First-principles data

## Bi2GaSbTe6, two-dimensional structure
PW91 results
computed Eg: 0.24 eV

## LaYO3 (space group P3m1), (11-20) surface, 9.5 Å film
r2SCAN meta-GGA results
electron affinity χ: 0.98 eV

## (100) monoclinic ordered Sc0.6Al0.4N surface (space group C2/m), 8.8 Å thick film
MACE-MPA-0 (machine-learned potential) results
specific surface energy: 2.62 J/m^2

## CoRu3Si8 (space group Pm-3m)
GGA-PBEsol results
remark: doubtful: the cell and its end members may not have kept one structure
enthalpy of mixing ΔH_mix from the Fm-3m end members CoSi2 and RuSi2: -9.297 meV/atom

## orthorhombic TiZrPb2O6 (space group Amm2)
r2SCAN meta-GGA results
remark: doubtful: it includes the strain energy of another functional's geometry
heat of formation: -2.61 eV/atom

## VO2 (space group Pnma), (001) surface, 4.2 Å film
GGA-PBEsol results
largest local spin magnetic moment μ_spin: 1.058 μB

## hexagonal Ba2H3NO6 (space group P-62m), V_H (q = 0) center, 24-atom cell, μi = μi(pure element)
GGA-PBEsol results
formation enthalpy: 3.06 eV

## cubic Hf3N4, C_N center, 1 of 16 replaced
SevenNet-l3i5 (machine-learned potential) results
substitutional energy: 2.85 eV

## (100) tetragonal NbTiO4 surface (space group I-4m2), 5.9 Å thick film
GGA-PBEsol results
density of states N(E) averaged over approximately EF ± 0.2 eV: 0.342 states/eV per atom
spin polarization near the Fermi level: 29.76 %
largest local spin magnetic moment μ_spin: 0.145 μB

## (001) B27 TiSi surface, 9.9 Å thick film
PET-OMAD-S (machine-learned potential) results
specific surface energy: 2.48 J/m^2

## (010) monoclinic AlTlPAs surface (space group Pm), 18.7 Å thick film
GGA-PBE results
ionization energy: 4.98 eV

## (110) orthorhombic Al2YN3 surface (space group Cmc21), 15.0 Å thick film
DFT-LDA results
remark: doubtful: it includes the strain energy of another functional's geometry
specific surface energy: 1.90 J/m^2

## GaAlP2 (space group Pmc21), (010) surface, 13.3 Å film
revPBE+D3(BJ) results
electron affinity χ: 3.68 eV

## monoclinic MoW2S3Se3 (space group Cm), two-dimensional structure, 1L
r²SCAN+rVV10 results
remark: doubtful
ionization energy: 5.77 eV

## beta-GaS (space group P63/mmc), Pb substituting for Ga, under +1% of biaxial strain in the (0001) plane, 1 in 16
PBE+D3(BJ) results
substitutional energy: 2.11 eV

## (11-20) trigonal InLiTe2 surface (space group P3m1), 9.2 Å thick film
HSE06 hybrid DFT results
computed Eg: 1.83 eV
expt.: bulk InLiTe2 (tetragonal, I-42d): band gap = 1.5 eV (direct)

## orthorhombic ordered WGe0.5Si1.5 (space group Cmmm), Ge_Si (q = 0) center (next to 1 Ge, 4 Si and 5 W), periodic cell with 24 atoms
GGA-PBEsol results
mean outward relaxation of the nearest neighbours around the defect: 0.022 Å
maximum host-atom displacement: 0.026 Å

## hexagonal CuNi (space group P-6m2), Pt_Ni center, 1 of 18 replaced
GGA-PBE results
total spin magnetic moment of the cell: 1.437 μB
largest local spin magnetic moment μ_spin: 0.167 μB

## monoclinic ordered Ge0.25Si0.75 (space group Pm), V_Si (q = 0) center (site 9 of 9), 24-atom supercell, Ge-rich conditions
GGA-PBEsol results
formation enthalpy: 2.89 eV

## CuSe2 (space group Pnnm)
GGA-PBEsol results
cell volume per atom: 18.9 Å^3/atom
expt.: volume = 19.43 Å³/atom (diffraction)

## monoclinic Ga3TlGe4Te4 (space group Cm)
PBE+D3(BJ) results
unit cell dimension a: 23.48 Å
b lattice parameter: 4.119 Å
c lattice constant: 7.128 Å
mass per unit volume: 5.880 g/cm3
average nearest-neighbor distance: 2.549 Å
conventional unit cell angle β: 95.47 degrees

## monoclinic Pt2Mo2SSe4Te3 (space group Pm)
r2SCAN meta-GGA results
computed Eg: 0.00 eV

## CsCl-type CsBr (space group Pm-3m), Se substituting for Br, 1 in 16
HSE06 hybrid DFT results
computed widest band gap in the vicinity of the Fermi level: 3.265 eV
computed electronic gap between occupied and empty levels: 1.553 eV
total spin magnetic moment of the cell: 1 μB
largest local spin magnetic moment μ_spin: 0.509 μB
expt.: undoped CsBr (CsCl type, Pm-3m): band gap = 7.3 eV (mostly low-temperature values)

## tetragonal K2Na2H3Cl (space group I4/mmm)
RPBE results
remark: doubtful: the cell and its end members may not have kept one structure
enthalpy of mixing ΔH_mix from the P4/mmm end members NaKCl2 and NaKH2: 38.82 meV/atom

## (10-10) wurtzite CdS surface, 18.2 Å thick film
PBE+D3 results
electron affinity χ: 4.69 eV
expt.: CdS (P63mc): electron affinity = 432 kJ/mol (300 K)

## (10-10) hcp Cd surface, 10.2 Å thick film
CHGNet 0.3.0 (machine-learned potential) results
specific surface energy: 0.19 J/m^2
expt.: Cd (phase not stated): mean surface energy = 0.67 J/m² (573 K)

## Ru3Rh (space group P-6m2), neutral Ru-on-Rh antisite, 36-atom cell, Ru-rich
SevenNet-0 (machine-learned potential) results
formation enthalpy: -0.20 eV

## (001) cubic MnSe2 surface (space group Pa-3), 8.7 Å thick film
GGA-PBEsol results
remark: not the ground state
average nearest-neighbor distance: 2.363 Å
extent of the slab's atomic coordinates along the surface normal: 7.650 Å
shortest interatomic distance d_min: 2.334 Å

## HfNbNO3 (space group P21), (100) surface, 9.9 Å film
GGA-PBEsol results
ionization energy: 7.03 eV

## (11-20) hexagonal Co2NiSiGe surface (space group P-6m2), 7.6 Å thick film
GGA-PBEsol results
remark: doubtful: it includes the strain energy of another functional's geometry
specific surface energy: 1.94 J/m^2

## (001) orthorhombic Mo2TiSi6 surface (space group C222), 6.5 Å thick film
r2SCAN meta-GGA results
E_vac − EF: 4.22 eV

## monoclinic ordered SnS1.25Se0.75 (space group Pm), two-dimensional structure, number of layers: 2
LAK results
remark: doubtful
ionization energy: 6.44 eV